Computed values

When tetragonal WNi$_8$ intermetallic (I4/mmm, tetragonal) is calculated with EAM (force field), the volume is 11.2 Å³ per atom. We ran r²SCAN on trigonal Sr$_3$In$_3$Ge$_2$NbO$_{14}$ (P321, trigonal) and found that its volume is 14.9 Å³ per atom. When monoclinic nickel silver tin antimonide (Ni$_3$AgSn$_2$Sb) (Cm, monoclinic) (-1.5% equibiaxial strain in (100)) is calculated with r²SCAN, the volume is 17.1 Å³ per atom. We ran SCAN on orthorhombic ScB$_3$N$_4$ (Amm2, orthorhombic) (atomic ordering with Imm2 symmetry) and found that its volume is 8.1 Å³ per atom. When monoclinic TiTaNiAl$_5$ intermetallic (P2, monoclinic) is calculated with GGA-PBEsol, the volume is 15.0 Å³ per atom. When Ti3NbCu3 (R3m) is calculated with SevenNet-0 (machine-learned potential), the volume is 15.3 Å³ per atom. When orthorhombic Cu$_3$SF$_8$ (C222, orthorhombic) is calculated with r²SCAN, the volume is 13.6 Å³ per atom. We ran BEEF-vdW on tetragonal LaY$_3$Ag$_2$ intermetallic (P4/mmm, tetragonal) (under uniaxial strain of +1.2% in the [110] direction) and found that its volume is 28.2 Å³ per atom. We ran r²SCAN on CaHgGe (P63/mmc) and found that its volume is 24.4 Å³ per atom. When hexagonal strontium aluminum phosphide (SrAl$_2$P$_2$) (P6$_3$/mmc, hexagonal) is calculated with r²SCAN, the volume is 22.8 Å³ per atom. We ran GFN1-xTB (tight binding) on rhombohedral B$_7$NP$_3$As$_3$ (R3m, rhombohedral) and found that its volume is 11.7 Å³ per atom. In the lab, AuSn4 (Aea2) shows a volume of 24.84 Å³/atom (diffraction). When eta-AuSn$_4$ (Ccce, orthorhombic) is calculated with HSE06, the volume is 25.3 Å³ per atom. We ran GGA-PBEsol on rhombohedral CdGa$_4$P$_4$S (R3m, rhombohedral) (+1.5% equibiaxial strain in (10-10)) and found that its volume is 21.3 Å³ per atom. When tetragonal strontium hafnium lead oxide (SrHfPb$_2$O$_6$) (P4mm, tetragonal) is calculated with HSE06, the volume is 14.6 Å³ per atom. When trigonal strontium tantalum titanium oxide (Sr$_3$Ta$_2$TiO$_9$) (P-3m1, trigonal) (under uniaxial strain of -2.4% in the [11-20] direction) is calculated with LDA, the volume is 12.2 Å³ per atom. In the lab, LiLa2RuO6 (P21/c) shows a volume of 12.20 Å³/atom (diffraction). When monoclinic lithium lanthanum ruthenium oxide (LiLa$_2$RuO$_6$) (P2$_1$/c, monoclinic) is calculated with PET-OMat-S+D3(BJ) (machine-learned potential), the volume is 12.2 Å³ per atom.